Computed values

K4CdAs2 (R-3m) / r²SCAN / theoretical density: 2.583 g/cm³ / mean nearest-neighbor separation: 2.995 Å / length of lattice vector a: 5.786 Å / lattice parameter c: 27.85 Å / mean first-shell distance at the As site: 2.486 Å; vs experiment: a = 5.797, c = 27.724 Å (diffraction structure determination)
CaAgP (F-43m, #216) / r²SCAN / theoretical density: 4.527 g/cm³ / mean nearest-neighbor separation: 2.772 Å / length of lattice vector a: 6.403 Å / average nearest-neighbor distance at the 4-coordinate P site: 2.772 Å
CsMgZn3Bi3 (Pmm2, #25) / r²SCAN / theoretical density: 6.620 g/cm³ / mean nearest-neighbor separation: 2.958 Å / length of lattice vector a: 4.586 Å / b-axis lattice constant: 4.621 Å / lattice parameter c: 11.60 Å / mean first-shell distance at the Bi site: 2.867 Å
Mo3Cu2Al (P4/mmm, #123) / r²SCAN / theoretical density: 8.689 g/cm³ / mean nearest-neighbor separation: 2.643 Å / length of lattice vector a: 2.643 Å / lattice parameter c: 12.09 Å / average nearest-neighbor distance at the 12-coordinate Mo site: 2.713 Å